First-principles data

Ba5Ta4O15 [P-3m1] / DFT (r2SCAN) / volume per atom: 14.4 A^3/atom [experimental value: volume 14.23 Å³/atom (diffraction)]
celestine (SrSO4) [Pnma] / DFT (r2SCAN) / high-frequency dielectric constant ε∞: 2.71
hexagonal Ba₃NbN₃ (barium niobium nitride) [P6₃/m] / DFT (PBEsol) / magnetization M: 0.00 μB per atom
hexagonal ZrBe₅ intermetallic [P6/mmm] / r²SCAN+rVV10 / width of the energy window where the principal components of Re ε differ in sign: 0.00 eV / metric chroma (C*): 1 / lightness index L*: 75 / redness (a*): 1 / b* value: 1 / smallest eigenvalue of the plasma frequency tensor: 3.55 eV
tetragonal Tl₂HgSnTe₄ (thallium mercury tin telluride) [I4̄2m] / r²SCAN+rVV10 / crystallographic density Dx: 7.85 g cm⁻³ / ΔE vs. competing phases: -15 meV atom⁻¹ / energy of cohesion: 2.63 eV/atom
orthorhombic PdB (palladium boride) [Cmcm] / DFT (r2SCAN) / calculated bandgap energy: 0.00 eV
LiBi(CO3)2 [R-3], gap: HSE06, wavelength: 589, thickness: 500 / r²SCAN with spin-orbit coupling, by independent particles and with the shift to HSE06's gap, at long wavelengths / static refractive index (independent-particle approximation with spin-orbit coupling): 1.96 / long-wavelength birefringence in the independent-particle approximation with spin-orbit coupling: 0.246
Mg3Pd2Bi [P4/mmm] / DFT (r2SCAN) / magnetization M: 0.00 μB per atom